{"compound": "BaZn2SnGe", "space_group": "Imm2, no. 44", "method": "GGA-PBEsol", "volume [Å³/atom]": 23}
{"compound": "CuPS3", "space_group": "P4_2/mnm, no. 136", "method": "DD-r2SCANH", "calculated smallest direct gap [eV]": 2.558, "measured": "band gap = 2.2 eV (298 K, UV-vis diffuse reflectance)"}